Computed values

We ran HSE06 on Ag2ZnSnS4 (I-4) and found that its calculated lowest direct band-gap energy E_dir is 1.692 eV.
When InGa4As2Sb3 (R3m) (under uniaxial strain of -1.5% in the [0001] direction) is calculated with PET-OMat-S (machine-learned potential), the energy relative to the unstrained structure is 1.820 meV atom⁻¹ and the tension-positive uniaxial stress is -1.344 GPa.
We ran r²SCAN on Ca8AgAu3 (P422) (remark: doubtful) and found that its density of electronic states g(E) within roughly 0.4 eV on either side of the Fermi level is 0.700 states/eV per atom.
We ran r²SCAN on Mg2BeBN3 (P63/mmc) and found that its CBM effective mass is 0.36 m₀.
When AlSb (aluminum antimonide) (P4_2/mnm) (under uniaxial strain of -0.5% in the [110] direction) is calculated with PBEsol (remark: without LO-TO splitting), the maximum zone-center phonon frequency (no LO-TO splitting) is 329 cm-1. In experiments on unstrained AlSb (F-43m), the highest zone-centre phonon is 319 cm⁻¹ (infrared reststrahlen reflectivity).
When BaSrPdGa (R3m) (external pressure of 2 GPa) is calculated with vdW-DF2, the V/N is 35.1 Å³ per atom.
When A15 Nb3Ir (+0.5% biaxial strain parallel to (001)) is calculated with AM05, the density of electronic states g(E) within roughly 0.2 eV on either side of the Fermi level is 0.672 states/eV per atom, the energy relative to the unstrained structure is 1.282 meV atom⁻¹ and the average in-plane stress (σ_xx + σ_yy)/2 (tensile > 0) is 2.574 GPa.
We ran PBEsol on KNO3 (potassium nitrate) (R3m) (-0.5% biaxial strain parallel to (10-10)) and found that its orientationally averaged effective hole mass (harmonic average) is 3.364 m₀, its energy relative to the unstrained structure is 0.223 meV atom⁻¹ and its average in-plane stress (σ_xx + σ_yy)/2 (tensile > 0) is -0.138 GPa.
We ran r²SCAN on B3N2P (I-4m2) (at 5 GPa) and found that its lowest zone-center optical phonon frequency (negative if imaginary) is 369.0 cm-1, its orientation-averaged phonon thermal conductivity at 300 K is 207.0 W m⁻¹ K⁻¹, its lattice contribution to the thermal conductivity normal to the c axis at 300 K is 232.6 W m⁻¹ K⁻¹ and its directionally averaged lattice thermal conductivity at 300 K without isotope scattering is 229.4 W m⁻¹ K⁻¹.
When Na2HgSnS4 (I-4) is calculated with r²SCAN, the V/N is 27.0 Å³ per atom.
When Rb3K3OSe2 (Fmm2) is calculated with r2SCAN+D3(BJ)-ATM (remark: without LO-TO splitting), the maximum zone-center phonon frequency (no LO-TO splitting) is 355 cm-1.
When CaMo2O5 (P2_1/m) (+3% biaxial strain parallel to (100)) is calculated with TM, the density of electronic states g(E) within roughly 0.4 eV on either side of the Fermi level is 0.454 states/eV per atom.
When K2TiRuC6 (Fm-3m) is calculated with OFR2, the V/N is 13.7 Å³ per atom.
When RbAlC2O6 (R-3) is calculated with HSE06+BSE, the binding energy E_bind of the lowest momentum-direct exciton is 3.114 eV, the energy of the lowest optically active exciton is 5.893 eV and the refractive index at 589 nm including excitonic effects is 1.669.
We ran PBEsol on NaSrAs (F-43m) and found that its V/N is 30.3 Å³ per atom. Experiment gives NaSrAs (P-62m) a volume of 27.04 Å³/atom (diffraction).
When S (sulfur) (C222_1) (+1.5% biaxial strain parallel to (001)) is calculated with HSE06+D3, the longest center-to-vertex distance in the S coordination polyhedron is 2.007 Å and the relative change in the (001) interplanar spacing is -0.268 %.
When Co3Si (Pm-3m) (+1.5% biaxial strain in the (111) plane) is calculated with SevenNet-l3i5 (machine-learned potential), the energy relative to the unstrained structure is 5.410 meV atom⁻¹ and the average in-plane stress (σ_xx + σ_yy)/2 (tensile > 0) is 5.326 GPa.
When Rb2KTlI4 (P2/m) (under uniaxial strain of -1.2% in the [100] direction) is calculated with r²SCAN, the longest center-to-vertex distance in the Tl coordination polyhedron is 3.563 Å and the strain averaged over the two transverse directions is 0.438 %.
We ran r²SCAN on La2CrNiO6 (R-3) and found that its V/N is 11.6 Å³ per atom.
When NaInSeTe (I212121) is calculated with PBEsol, the CBM effective mass is 0.18 m₀.
We ran LDA on ordered Rb0.5K0.5Cl (Fm-3m) and found that its orientationally averaged effective hole mass (harmonic average) is 1.175 m₀, its shear modulus (VRH average) is 14.56 GPa, its Hill-averaged Young's modulus is 37.24 GPa, its elastic constant C11 is 56.93 GPa and its elastic constant C12 is 13.55 GPa. When Rb0.5K0.5Cl (alloy, rock salt, Fm-3m) is measured, the shear modulus is 8.34 GPa (300 K, Hill average from single-crystal constants, resonance).
When ordered Mg0.5Cd0.5S (R3m) is calculated with HSE12, the calculated band-gap energy is 3.29 eV.
When ordered Cs0.25K0.75H (I4/mmm) (external pressure of 4.5 GPa) is calculated with r²SCAN, the V/N is 20.3 Å³ per atom.
When BAl2P2Sb (P3m1) is calculated with PBEsol, the elastic constant C13 is 43.42 GPa, the elastic constant C33 is 192.1 GPa, the elastic constant C44 is 43.33 GPa, the Poisson's ratio (Hill) is 0.252, the Vickers hardness (empirical model) is 8.021 GPa and the polycrystalline longitudinal elastic wave velocity v_l is 6.783 km/s.
When La4N2S2Se (C2/m) is calculated with PBEsol, the V/N is 24.9 Å³ per atom.
When ScNbO4 (P21/c) is calculated with RS-DDH, the calculated lowest direct band-gap energy E_dir is 3.766 eV. In experiments on ScNbO4 (monoclinic wolframite-type, P2/c), the band gap is 4.8 eV (powder, UV-vis diffuse reflectance).
When V4Ni (C2/m) is calculated with LDA, the density of electronic states g(E) within roughly 0.2 eV on either side of the Fermi level is 1.118 states/eV per atom.
When AlBN2 (Pm) (-1.5% biaxial strain parallel to (100)) is calculated with r2SCAN+rVV10, the longest center-to-vertex distance in the N coordination polyhedron is 1.589 Å and the relative change in the (100) interplanar spacing is 0.600 %.
When In4AlP4As (Imm2) is calculated with TPSSh, the calculated lowest direct band-gap energy E_dir is 1.397 eV.
When Li2HfI6 (R-3) is calculated with vdW-DF (remark: doubtful), the CBM effective mass is 1.73 m₀.
We ran LDA on Ag3Al2GaSe6 (C2) and found that its energy relative to the composition-weighted average of AgAlSe2 and AgGaSe2 in their P-4m2 forms is 1.234 meV atom⁻¹, its shear modulus (VRH average) is 19.68 GPa, its Hill-averaged Young's modulus is 53.77 GPa, its highest zone-center phonon frequency of the computed cell is 375.3 cm-1, its Poisson's ratio (Hill) is 0.366 and its polycrystalline longitudinal elastic wave velocity v_l is 4.152 km/s.
When InGa2Al2P5 (Imm2) is calculated with r²SCAN (remark: without LO-TO splitting), the maximum zone-center phonon frequency (no LO-TO splitting) is 450 cm-1.